First-principles data

Al2CoCu [No. 123] by AM05 => magnetic moment 0.05 μB per atom
K3Na11Co2O9 [P3] by r2SCAN => magnetic moment 0.24 μB per atom
BeCu4O6 [R-3m] by PBEsol (remark: doubtful) => magnetic moment 0.06 μB per atom
FePt3 [No. 12] by WC (remark: not the ground state) => magnetic moment 0.93 μB per atom; vs experiment: FePt3 (disordered fcc, Fm-3m): saturation moment per atom = 1 μB (disordered by cold working, low temperature)
SrVMn2O7 [Pmmn] by r2SCAN => magnetic moment 0.64 μB per atom
AlGeMn3 [No. 221], at 10 gigapascals by PBE => magnetic moment 1.77 μB per atom
h-FeO3Y [No. 194] by HSE06 (remark: not the ground state) => magnetic moment 1.00 μB per atom
L10 FePd by PBE => magnetic moment 1.65 μB per atom; vs experiment: Fe0.5Pd0.5 (alloy, Fm-3m): saturation moment per atom = 1.604 μB